Computed values

At the PET-OMat-S (machine-learned potential) level, AgCu5Sn2 [Pmm2] shows a shear modulus (Hill average) of 30.81 GPa, a Young's modulus (Hill average) of 83.65 GPa and a Poisson's ratio (Hill average) of 0.357.
According to DFT-PBEsol, sodium hydrosulfide(010) [P21/m, #11] (9.0 Å film) has a surface energy of 0.3 J/m².
Experimentally, CaSnO3 (Pm-3m) has a volume of 10.97 Å³/atom (diffraction). According to SevenNet-l3i5+D3(BJ) (machine-learned potential), calcium stannate [I4/mcm, #140] has a volume of 13 Å³ per atom.
According to DFT-r2SCAN, In2Ga2AlP5 [R3m] has a lattice constant a of 3.982 Å, a lattice constant c of 49.00 Å, a density of 4.078 g/cm³, a mean distance to the nearest neighbour of 2.408 Å and a shortest distance between two atoms of 2.350 Å.
According to PET-OMAD-S (machine-learned potential), TaRu3 [Pm-3m, #221] has an energy of formation of -0.2 eV per atom.
At the DFT-PBEsol level, NiCoS2(10-10) [P-3m1, #164] (8.7 Å film) shows a surface energy of 0.7 J/m².
When bulk TlI (Cmcm) is measured, the band gap is 2.8 eV. At the rev-vdW-DF2 level, an atomically thin sheet of thallium iodide [Cmcm, #63] (2 layers) shows a calculated smallest direct gap of 2.324 eV.
At the DFT-PBEsol level, Ca2VN3(001) [C2/c, #15] (17.2 Å film) shows an electron affinity of 3.0 eV.